Lattice constant c: calculated and measured

LaVGe3 (P63/mmc)
- calculated, GGA-PBE: 5.666 Å
- calculated, r²SCAN: 5.673 Å
- experiment: 5.699 Å (polycrystal, powder X-ray diffraction)

KCaCO3F (P-6m2)
- calculated, GGA-PBE: 4.502 Å
- calculated, GGA-PBEsol: 4.432 Å
- calculated, HSE: 4.481 Å
- experiment: 4.455 Å
- experiment: 4.455 Å (295 K, diffraction)

NaCeO2 (I41/amd)
- calculated, GGA-PBE: 11.12 Å
- experiment: 11.043 Å (1.5 K, neutron powder diffraction)

Ba8Sb4OH2 (I4/mmm)
- calculated, GGA-PBEsol: 37.49 Å
- calculated, r²SCAN: 37.99 Å
- experiment: 37.917 Å (X-ray diffraction)

Gd2Pd2Pb (P4/mbm)
- calculated, PBE+U: 3.713 Å
- calculated, GGA-PBEsol: 3.707 Å
- experiment: 3.721 Å (diffraction)

Rb2NiO2 (I4/mmm)
- calculated, GGA-PBEsol: 12.96 Å
- calculated, HSE: 13.2 Å
- calculated, GGA-PBE: 13.16 Å
- experiment: 13.146 Å (diffraction)

eta-TiNi3 (P63/mmc)
- calculated, GGA-PBEsol: 8.211 Å
- calculated, r²SCAN: 8.242 Å
- calculated, PBE0: 8.241 Å
- experiment: 8.272 Å (D0_24)
- experiment: 8.29 Å (DO24)
- experiment: 8.32 Å (DO24)

PrNi5 (P6/mmm)
- calculated, DFT-LDA: 3.853 Å
- calculated, GGA-PBEsol: 3.921 Å
- calculated, r²SCAN: 3.927 Å
- experiment: 3.976 Å
- experiment: 3.98 Å (diffraction)
- experiment: 3.97 Å (D2d)

YAgTe2 (P-421m)
- calculated, r²SCAN: 4.669 Å
- calculated, GGA-PBEsol: 4.702 Å
- experiment: 4.595 Å
- experiment: 4.593 Å (low-temperature tetragonal, powder XRD)

CuAl2-type FeSn2
- calculated, GGA-PBEsol: 5.253 Å
- experiment: 5.311 Å (CuAl2 type)
- experiment: 5.326 Å (C16)
- experiment: 5.32 Å (295 K, X-ray diffraction)

BaMgC2O6 (R-3m)
- calculated, r²SCAN: 16.5 Å
- calculated, GGA-PBEsol: 16.44 Å
- calculated, GGA-PBE: 16.87 Å
- experiment: 16.77 Å (diffraction)
- experiment: 16.752 Å (X-ray diffraction)

hexagonal Ni2Si
- calculated, GGA-PBEsol: 4.914 Å
- calculated, r²SCAN: 4.924 Å
- calculated, GGA-PBE: 4.988 Å
- experiment: 4.89 Å (Ni2In type, high-temperature θ form)
- experiment: 4.898 Å (NiAs type, high-temperature phase, above 1214 C)